Task: estimate the SCAN+rVV10 result for BCLa₄Ni₂Zn₂ [I4/mmm].
Answer: cell volume per atom 21.4 Å³ per atom

Task: estimate the HSE12s result for InNiSn [I4/mmm].
Answer: cell volume per atom 19.2 Å³ per atom

Task: estimate the DFT-r2SCAN result for ordered LaTa₀.₅Nb₀.₅Se₄ [C2].
Answer: cell volume per atom 26.9 Å³ per atom

Task: estimate the DFT-HSE06 result for AuZn₄Zr [P6/mmm] (biaxial ε_∥ = +0.8%, (112̄0) plane).
Answer: cell volume per atom 16.5 Å³ per atom

In experiments on FePt (P4/mmm), the volume is 13.80 Å³/atom (diffraction).
Task: estimate the DFT-HSE06 result for L10 FePt [P4/mmm].
Answer: cell volume per atom 14.2 Å³ per atom

Q: What does BEEF-vdW give for CuRhSi₂Ti [I4̄m2]?
A: The cell volume per atom is 14.3 Å³ per atom.

Q: What does SevenNet-0+D3(BJ) (machine-learned potential) give for Ga2TaNbO8 [P2]?
A: The cell volume per atom is 10.8 Å³ per atom.

Q: What does r²SCAN+SOC give for Ru2Cu [I4/mmm]?
A: The cell volume per atom is 13.0 Å³ per atom.

In experiments on unstrained KNbO3 (P4mm), the volume is 12.98 Å³/atom (diffraction).
Task: estimate the optB88-vdW result for tetragonal perovskite potassium metaniobate (-4.5% uniaxial deformation along [001]).
Answer: cell volume per atom 12.7 Å³ per atom

Q: What does DFT-r2SCAN give for FrHgLiSeTe [C222₁]?
A: The cell volume per atom is 32.6 Å³ per atom.

In experiments on unstrained PdSi (Pnma), the volume is 14.51 Å³/atom (diffraction).
Task: estimate the PET-OMAD-S (machine-learned potential) result for orthorhombic palladium monosilicide (biaxial ε_∥ = -3%, (001) plane).
Answer: cell volume per atom 14.1 Å³ per atom

In the lab, BeI2 (Ibam) shows a volume of 34.29 Å³/atom (diffraction).
Q: What does r²SCAN+rVV10 give for alpha-BeI2 [Ibam]?
A: The cell volume per atom is 34.2 Å³ per atom.

Q: What does HSEsol give for V4WRu [Cmmm]?
A: The cell volume per atom is 13.1 Å³ per atom.

Q: What does PET-OMAD-S (machine-learned potential) give for ordered In₀.₂₅Ga₀.₅Al₀.₂₅As [Pmm2] (biaxial ε_∥ = +0.8%, (001) plane)?
A: The cell volume per atom is 24.3 Å³ per atom.

Task: estimate the MACE-MPA-0 (machine-learned potential) result for BiLi₂O₆Ta [R3] (biaxial ε_∥ = +1%, (0001) plane).
Answer: cell volume per atom 11.8 Å³ per atom

Q: What does DFT-HSE06 give for Al₂N₃Sc [P6̄m2] (+1.5% uniaxial deformation along [11̄00])?
A: The cell volume per atom is 11.1 Å³ per atom.